DFT results

CuAu-ordered GaP0.5As0.5 (#115), (001) biaxial strain, ε = +2.25% by PET-MAD-S 1.6+D3(BJ) (machine-learned potential) -> energy relative to the unstrained cell 7.489 meV/atom, mean in-plane stress, positive in tension 2.468 GPa
cubic Ag1 Mo3 (#223) by DFT (PBEsol) -> bulk modulus 246 GPa
zinc-blende AlP by DFT (PBEsol) (remark: without LO-TO splitting) -> highest zone-center phonon frequency 434 cm⁻¹ [experiment: zone-centre TO phonon 54.6 meV (300 K)]
cubic B1 N1 (#216), (110) biaxial strain, ε = +1% by DFT (PBEsol) -> lowest optical phonon at the zone centre (negative if imaginary) 1009 cm⁻¹, mean lattice thermal conductivity at 300 K 787.6 W/(m K), mean lattice thermal conductivity at 300 K with a single isotope of each element 1676 W/(m K) [experiment: unstrained B1 N1 (cubic, F-43m): thermal conductivity 6 W/(cm K) (300 K)]
ThCr2Si2-type SrCo2Si2 (I4/mmm) by DFT (PBEsol) -> density 5.456 g/cm³, mean distance to the nearest neighbour 2.427 Å, lattice constant a 3.899 Å, lattice constant c 10.48 Å, mean distance from the Sr site to its 16 nearest neighbours 3.201 Å [experiment: a = 3.974 Å (powder X-ray diffraction)]
tetragonal Cu1 Ru1 Ti2 (#123) by DFT (PBEsol) -> elastic Debye temperature 405.6 K
B1 LiCl by PBE+SOC (remark: doubtful) -> hole mass (harmonic mean over directions) 1.153 m_e
tetragonal LaVO4 by PET-OMAD-S (machine-learned potential) -> bulk modulus 60 GPa [experiment: LaVO4 (I41/amd): bulk modulus 93 GPa (nanostructure, high-pressure XRD)]